Compound	Space group	System	Method	Remark	Result	experiment
eta-Ti3Cu3O	-	-	r²SCAN	-	cell length a 11.15 Å	a = 11.24 Å (diffraction)
hexagonal zinc telluride	P6_3mc	point defect Fe_Zn, 1 out of 18	SOGGA11	-	net spin magnetisation per cell 4 μ_B; maximum atom-resolved spin moment 3.225 μ_B	-
trigonal Ca3Au2Zn2Sb4	P-3m1	point defect Lu_Ca (12-fold site), 1 out of 9	r²SCAN	-	cell length a 4.570 Å; lattice parameter c 15.40 Å; average of the 12 shortest interatomic distances from the doping site 3.401 Å; per-atom volume change ΔV/V_0 -1.467 %	-
tetragonal TaV2W3	P4/mmm	-	r2SCAN+SOC	doubtful: it includes the strain energy of another functional's geometry	formation energy from the elements -0.05 eV atom⁻¹	-
hexagonal NaZnP	P6_3/mmc	point defect Li_Zn, 1 out of 8	r²SCAN	-	computed occupied-unoccupied gap 0.000 eV	-
tetragonal Fr3LuF6	I4/m	point defect Va_F[0] (4-fold site), 30 atoms per supercell	HSE06	-	computed largest energy gap near the Fermi level 5.714 eV; computed occupied-unoccupied gap 0.652 eV; net spin magnetisation per cell 1 μ_B; maximum atom-resolved spin moment 0.036 μ_B	-
rhombohedral ScInO3	R3	point defect Va_In[0] (site 2 of 2), 40 atoms per supercell	DD-r2SCANH	doubtful	computed largest energy gap near the Fermi level 3.386 eV	-
Mo3MnAl2C2	P3m1	(11-20) surface, 4.4 Å film	PBEsol	-	magnetization M 0.30 μB/atom	-
monoclinic BaSnNb2O8	C2/m	-	r²SCAN	doubtful	electron effective mass m* 2.05 m0	-
cubic CeMnNi4	F-43m	point defect Er_Ce, 1 out of 4	PBEsol	-	substitution energy 0.02 eV	-
trigonal Nb2W3Si3C8	P3m1	point defect Ga_Si (site 1 of 3), with 16.7% gallium	r²SCAN	doubtful	average of the 4 shortest interatomic distances from the doping site 2.007 Å	-
orthorhombic Mg8PdAu2	Immm	(001) surface, 18.7 Å thin film	HSEsol	-	mean density of states in a window of roughly ±0.2 eV centred on E_F 0.345 states/eV per atom	-